DFT results

compound, space group, system, functional, remark, magnetic moment [μB per atom], experiment
orthorhombic NiMn, Amm2, at 5 GPa, r2SCAN+rVV10, -, 0.00, -
tetragonal BaCrO₂, P4/mmm, -3% biaxial strain in the (001) plane, DFT (PBE), -, 0.00, -
monoclinic VNb₂TaO₈, P2/m, -1.5% biaxial strain in the (100) plane, DFT-LDA, -, 0.19, -
Mg2RuO4, Cmce, -, DFT (PBE), "doubtful: the run may have ended in a false, metastable or unconverged electronic or spin state", 0.00, -
CsRbMnCl4, I4mm, spins ferromagnetic, DFT (PBE), -, 0.71, -
orthorhombic MoFe₂B₄, Immm, -, LAK, "doubtful: the run may have ended in a false, metastable or unconverged electronic or spin state", 0.49, -
hexagonal SbVS₄, P6₃/mmc, spins alternating (0001) planes, DFT-LDA, -, 0.00, -
L10 FePt, -, -, DFT (r2SCAN), -, 1.74, net moment 1.7 μB/atom
spinel Co₂GeO₄, -, -, WC, -, 0.86, -
orthorhombic Fe₅Ni, Cmmm, -, optB88-vdW, -, 2.26, -
Fe4PtNi3, C2/m, "+1.5% biaxial strain in the (001) plane, other dimensions held", DFT (PBE), -, 1.65, -
monoclinic CuNi₂O₃, C2/m, -, PBE+U, doubtful, 0.00, -
CdCl2-type NiCl₂, -, -, DFT (r2SCAN), -, 0.67, -
rhombohedral Ba₄CoRe₂O₁₂, R-3m, -, DFT (r2SCAN), -, 0.16, "saturation moment per atom 0.08421 μB (powder, 1.8 K, SQUID saturation magnetization)"
monoclinic Cr₃CoAs₄, P2/m, -, revPBE, -, 0.91, -
monoclinic KMnV₂O₇, P2/c, -, DFT (r2SCAN), -, 0.36, -
tetragonal Mo₃Co, P4/mmm, -, DFT (PBE), -, 0.50, -
MnCo2Pd5, Pm, -, DFT (r2SCAN), -, 1.17, -
CsKCrF6, F-43m, -, DFT (PBE), -, 0.22, -
Bi2FeAlO6, R3, +0.75% biaxial strain in the (0001) plane, DFT (PBE), -, 0.50, -
orthorhombic MgNi₁₁O₁₆, C222, -, DFT (r2SCAN), -, 0.50, -
monoclinic VPtTe₄, P2/m, at 2 GPa, DFT (PBE), -, 0.28, -
orthorhombic CrSBr, Pmmn, -, vdW-DF-cx, -, 1.00, "saturation moment per atom 0.9167 μB (orthorhombic layered van der Waals, single crystal, in a saturating field, magnetization)"
tetragonal Ba₂FeNbO₆, I4/mmm, -, DFT (PBEsol), -, 0.49, -